{"formula": "HfAl4C4", "sg": "P-3m1, No. 164", "xc": "r2SCAN", "volume [Å³/atom]": 11.7}
{"formula": "Fe3Al2Si3", "sg": "P-1, No. 2", "xc": "r2SCAN", "volume [Å³/atom]": 12.0, "measured": "volume 12.54 Å³/atom (293 K, diffraction)"}
{"formula": "Ba3Sc2Si3Te12", "sg": "Ia-3d", "xc": "HSE06", "calculated least direct gap [eV]": 0.46}
{"formula": "HfBeSi", "sg": "P-6m2, No. 187", "xc": "r2SCAN+rVV10", "plasma frequency along a [eV]": 2.67, "plasma frequency along b [eV]": 2.67, "plasma frequency along c [eV]": 2.77, "highest plasma frequency of any direction [eV]": 2.77}